DFT results

We ran AM05 on CaY₂O₄ in Fd3̄m and found that its theoretical band gap is 4.18 eV. When C₆H₄S₄ in P2₁/c (at p = 1.5 GPa) is calculated with rVV10 (remark: without LO-TO splitting), the highest phonon wavenumber at q = 0 (without LO–TO splitting) is 3151 cm⁻¹. We ran PBEsol on palladium sulfide (PdS) in P6₃/mmc and found that its mean atomic volume is 15.7 Å^3/atom. In the lab, PdS (P42/m) shows a volume of 17.07 Å³/atom (diffraction). We ran r2SCAN on Mn₂Fe₂Pt₃ in Imm2 (remark: doubtful: it relaxed to a cell whose proportions differ from the given one's by over 8%) and found that its theoretical band gap is 0.00 eV.